Simulation summary

Compound	Symmetry	Method	Remark	Volume [A^3/atom]	experiment
V3CrMn	Cmcm	PET-OMat-S (machine-learned potential)	-	12	-
Ce2N2Se	#164	r2SCAN meta-GGA	-	19	-
ZnCd4STe2Se2	#5	DFT (PBEsol)	-	29	-
Si3C2Ge	#8	PET-MAD-S 1.6 (machine-learned potential)	-	13	-
PtPd2Ge2	#36	DFT (PBEsol)	-	16	-
Zn2SrP2	#139	SevenNet-0 (machine-learned potential)	-	20	-
ZnGePAs	#24	HSE06 hybrid DFT	-	21	-
Cu2CdGeS4	I-42m	r2SCAN meta-GGA	-	20	Cu2CdGeS4 (Pmn21): volume = 19.85 Å³/atom (diffraction)
zincblende gallium bismuthide	-	r2SCAN meta-GGA	-	32	-
BAl3Sb2As2	Cmm2	r2SCAN meta-GGA	-	23	-
CdLi2SiS3Te	#8	MACE-MPA-0 (machine-learned potential)	-	23	-
Al3Cu3IrCo2	#42	r2SCAN meta-GGA	-	12	-
lithium thiogallate (LiGaS2)	#122	HSE06 hybrid DFT	-	20	LiGaS2 (Pna21): volume = 19.90 Å³/atom (diffraction)
Ti2Zr2As4TeSe3	#5	r2SCAN meta-GGA	-	20	-
LaRb2CsF6	#12	r2SCAN meta-GGA	-	24	-
TiZrSe2S2	#10	rev-vdW-DF2	-	22	-
SnGeSe4	#15	rVV10	doubtful: it relaxed to a cell whose proportions differ from the given one's by over 8%	25	-
SnNbTi2	#63	DFT (PBEsol)	-	17	-
Rb8SiGeO8	#1	MACE-MPA-0 (machine-learned potential)	-	22	-
SnSiS2Se2	#2	r²SCAN+D3(BJ)	-	23	-
Zr4N4AtI3	Fmm2	HSE06+D3	-	25	-
CaSnSe2	P4/mmm	HSE06 hybrid DFT	-	27	-
CuCo2Sc4	#166	PET-OMat-S (machine-learned potential)	-	18	-
ZnNi6Ru	#123	MACE-MPA-0 (machine-learned potential)	-	12	-
Co4LaSi	#65	MACE-MPA-0 (machine-learned potential)	-	14	-
AgCu3Li4Sr4O8	#6	HSE06 hybrid DFT	-	14	-
AgNaC2	#123	MS-PBEl	-	19	-
Pb5Se2Te3	I4/mmm	PET-OMat-S (machine-learned potential)	-	33	-
RbCl2	#139	DFT-LDA	-	31	-
Y6AsSe5	C2/m	PET-OMAD-S (machine-learned potential)	-	23	-
GaAl2B3N6	#157	DFT (PBEsol)	-	8	-
AgPt	#164	DFT (PBEsol)	-	16	-